DFT (PBEsol) predicts that TiO2 (space group P6_222) has an E_f of -3.03 eV atom⁻¹. When TiO2 (TiO2 type) is measured, the formation enthalpy is -3.26 eV/atom.
MACE-MPA-0+D3(BJ) (machine-learned potential) gives SrZrO3 (space group Imma) an E_f of -3.49 eV atom⁻¹. Measurements on SrZrO3 (orthorhombic perovskite, Pnma) find a formation enthalpy of -1768 kJ/mol (powder, 298.15 K, emf third-law analysis combined with binary oxide data).
SevenNet-0 (machine-learned potential) predicts that FePdSn2Pb2 (space group C2) has an E_f of -0.04 eV atom⁻¹.
DFT (PBE) predicts that Al3GaP4 (space group P6_3mc) has an E_f of -0.57 eV atom⁻¹.
DFT (PBEsol) gives B2 FeRh (space group Pm-3m) (remark: doubtful: it includes the strain energy of another functional's geometry) an E_f of 0.05 eV atom⁻¹.
rev-vdW-DF2 predicts that SnGeSb4Te8 (space group R-3m) has an E_f of -0.15 eV atom⁻¹.
PET-OMAD-S (machine-learned potential) predicts that Nb3TaAl8 (space group Cm) has an E_f of -0.32 eV atom⁻¹.
DFT (PBEsol) gives Mn6Fe6Ga2AsP (space group I-42m) an E_f of -0.14 eV atom⁻¹.
WC gives Mg2CdZnS4 (space group Pm) (remark: doubtful: it includes the strain energy of another functional's geometry) an E_f of -1.06 eV atom⁻¹.
PBE+D3 predicts that Na5Cl3Br2 (space group C2/m) (remark: doubtful: it includes the strain energy of another functional's geometry) has an E_f of -1.90 eV atom⁻¹.
MACE-MPA-0 (machine-learned potential) predicts that Ta2NbN3 (space group R32) has an E_f of -1.09 eV atom⁻¹.
PET-OMat-S+D3(BJ) (machine-learned potential) predicts that a 2D form of WSSe (space group Cm) (1 layer) has an E_f of -0.65 eV atom⁻¹.